DFT results

DFT-r2SCAN run on wurtzite-derived Zn2PN3 finished: a-axis length = 9.332 angstrom, unit cell dimension b = 5.450 angstrom, unit-cell parameter c = 4.933 angstrom [lab value: a = 9.378, b = 5.477, c = 4.924 Å (powder X-ray diffraction, on the paper's own axes)]
HSEsol run on chloropyromorphite (Pb5(PO4)3Cl) (remark: of the electrons alone, at long wavelengths) finished: refractive index n = 2.00, optical anisotropy Δn = 0.00135 [lab value: refractive index = 2.058 (pyromorphite, at 589 nm), size of the birefringence = 0.012 (pyromorphite, at 589 nm)]
r2SCANh run on K3SbS4 (space group Cmc21) finished: a-axis length = 10.716 angstrom, unit cell dimension b = 11.374 angstrom, unit-cell parameter c = 7.713 angstrom [lab value: a = 10.731, b = 11.279, c = 7.709 Å (powder, 295 K, synchrotron X-ray diffraction, on the paper's own axes)]
HSE06+D3 run on Fe2(SeO3)3 (space group P6_3/m) (remark: D3 may have made this false) finished: computed minimum direct band gap = 3.73 eV